Computed values

In the lab, Zr0.5Ti0.5O2 (alloy, Pbcn) shows a band gap of 3.65 eV (diffuse reflectance at room temperature). ordered Zr₀.₅Ti₀.₅O₂ (Pc) was studied in HSE06, where its calculated band gap equals 4.48 eV.
Within PBE+D3(BJ), ordered MoSe₁.₂₅Te₀.₇₅ (Pm) (-1.5% biaxial strain in (001), no Poisson relaxation) (remark: doubtful) is found to have a static relative permittivity of 17.0.
half-Heusler HfNiSi was studied in PBEsol, where its electron band mass equals 0.62 mₑ.
ordered Cs₀.₅Rb₀.₅GeI₃ (Pm) was studied in PBEsol (remark: doubtful), where its average high-frequency dielectric constant equals 4.806 and its static refractive index n(0) averaged over directions equals 2.192.
Experimentally, unstrained NaFeO2 (β, Pna21) has an ordered moment of 4.2 μB (for Fe, 290 K). Within r2SCAN, NaFeO₂ (R3̄m) (uniaxially strained by +0.8% along [0001]) is found to have a largest atomic spin magnetic moment of 3.852 μB.
A two-dimensional crystal of W₂MoTe₆ was studied in PBEsol, where its hole conductivity effective mass (directional harmonic mean) equals 0.498 mₑ.
Within GFN1-xTB (tight binding), Al₄NPAs₂ (Cm) (under biaxial strain of +3% in the (001) plane) is found to have an E_strained − E_unstrained of 11.12 meV per atom and an average of the two in-plane principal stresses (tension taken as positive) of 3.037 GPa.
Within LDA, HfZrNbN₃ (Imm2) (uniaxially strained by +2% along [100], zero transverse strain) is found to have an electronic DOS in a window of about ±0.2 eV centered on the Fermi energy of 0.317 states/eV per atom.